Calculated properties

wurtzite AlN co-doped with Ga (4.17% of cation sites) and La (4.17% of cation sites), zero pressure, one Al44Ga2La2N48 SQS by r²SCAN+rVV10 → ε⊥(0) relative to c at fixed strain 8.67, static relative permittivity εr along c at constant strain 10.23
clean GaN (10-10), reaction AlCl3(g) → AlCl2* + Cl* (dissociative adsorption; AlCl2 goes to the N atom and Cl to the Ga atom) at two top atoms that surface each other across a trough (bare Ga and bare N), 1.32 nm² supercell by HSE06-D3(BJ)//r²SCAN+rVV10 (remark: not checked against measurements) → E_ads of the unreacted molecule (negative = bound) -3.70 eV, reaction energy from separated reactants to product -3.55 eV
Li2MgTl (Fm-3m) by PBEsol → lattice parameter a 6.674 Å [experiment: a = 6.803 Å (diffraction)]
C_Ru defect 0.7 Å below the Ru(10-10) surface, relaxed C position: off-site by BEEF-vdW on rescaled rev-vdW-DF2 geometries (remark: the same calculation in rev-vdW-DF2 missed its lab check on pure metals) → E_sub (C from CH4(g) − 2 H2(g), Ru to Ru(s)) 2.91 eV, ΔE_seg (this site minus the equivalent site at 4.6 Å depth) -1.65 eV